Computed values

At the HISS level, BiMgO3 (R-3) (+2% biaxial strain in the (10-10) plane) shows a calculated band gap of 2.5 eV.

At the RPA@r2SCAN level, BeNaAs (P-6m2) shows a formation energy of -0.5 eV per atom.

According to PBEsol, Ga3Pt2Y (P6/mmm) has a lowest optical phonon at the zone centre (negative if imaginary) of -30.59 cm⁻¹.

According to WC, Mg2CdZnTe4 (P-4m2) has an elastic Debye temperature of 171.3 K.

At the PET-MAD-S 1.6 (machine-learned potential) level, Cd2ZnMgTe4 (Cm) (+1.5% biaxial strain in the (010) plane) shows an energy relative to the unstrained cell of 3.243 meV/atom and a mean in-plane stress, positive in tension of 1.043 GPa.

At the PBEsol level, Pt2CdGa (P4/mmm) shows a resistivity times mean free path, ρλ (mean over directions) of 12.75 10⁻¹⁶ Ω m², a resistivity times mean free path, ρλ (in the basal plane) of 14.62 10⁻¹⁶ Ω m², a resistivity times mean free path, ρλ (along c) of 10.15 10⁻¹⁶ Ω m², a Poisson's ratio (Hill average) of 0.382, a longitudinal speed of sound in a polycrystal of 3.964 km/s and a transverse speed of sound in a polycrystal of 1.733 km/s.

According to HSE06+D3(BJ), MoSSe (Cm) (+0.75% biaxial strain in the (100) plane) has a calculated band gap of 1.1 eV. Experiment gives MoSSe (Janus 1H monolayer, P3m1) an optical gap of 1.75 eV (monolayer, 77 K, photoluminescence).

At the PBEsol level, NaAuBaTeSe (P2) shows a lowest optical phonon at the zone centre (negative if imaginary) of 35.04 cm⁻¹, a mean electronic relative permittivity of 6.288 and a long-wavelength refractive index (mean over directions) of 2.508.

At the r2SCAN level, Ruddlesden-Popper SnBa2O4 (+3% uniaxial strain along [100]) shows an energy relative to the unstrained cell of 6.648 meV/atom and a uniaxial stress, positive in tension of 4.402 GPa.

According to HSE03, Sc4RuCo (I422) has a density of states within about 0.2 eV of the Fermi level of 0.752 states/eV per atom.

At the SevenNet-0 (machine-learned potential) level, In6Cd4O12Te (I-43m) shows a volume of 21 Å³ per atom.

According to r2SCAN-L, AlCuRuNb (F-43m) has a density of states within about 0.2 eV of the Fermi level of 0.942 states/eV per atom and a mean Fermi velocity of 2.506 10⁵ m/s.

According to r2SCAN, CsHS (P21/m) (+1% biaxial strain in the (010) plane) has a static dielectric constant of 7.

At the r2SCAN level, WIn6O12 (R-3) shows a volume of 12 Å³ per atom. Experiment gives it a volume of 12.19 Å³/atom (diffraction).

According to r2SCAN, Al2CdSeTe3 (P1) has a volume of 31 Å³ per atom.

At the HSE06 level, AgCs2As (Cmcm) (+3% biaxial strain in the (001) plane) shows a calculated band gap of 1.7 eV.

At the r2SCAN+SOC level, Ag4CaP2 (R-3m) shows a formation energy of -0.3 eV per atom.

At the LDA level, PtSr2H4 (I4/mmm) shows a hole mass (harmonic mean over directions) of 0.569 m_e.

At the optPBE-vdW level, ScYNa2Se4 (P2/m) shows a formation energy of -1.7 eV per atom.

According to HSE06, BaMgCu2V2O8 (P-3) has a calculated band gap of 3.5 eV.

According to r2SCAN, BiTlMgCl6 (P312) (+2.4% biaxial strain in the (11-20) plane) has a calculated band gap of 4.0 eV.

At the SevenNet-l3i5 (machine-learned potential) level, CuSr (R-3m) shows a lowest optical phonon at the zone centre (negative if imaginary) of 69.76 cm⁻¹.

According to HSE06, PbTlI3 (I4/mcm) has a calculated band gap of 2.1 eV. As measured, PbTlI3 (Cmcm) has a band gap of 2.25 eV (single crystal).

At the r2SCAN+D3(BJ) level, GaSe (Fm-3m) shows a density of 6.148 g/cm³, a mean distance to the nearest neighbour of 2.718 Å, a lattice constant a of 5.436 Å and a shortest distance from Ga to another atom of 2.718 Å. When GaSe (hexagonal (lamellar)) is measured, the density is 5.01 g/cm³.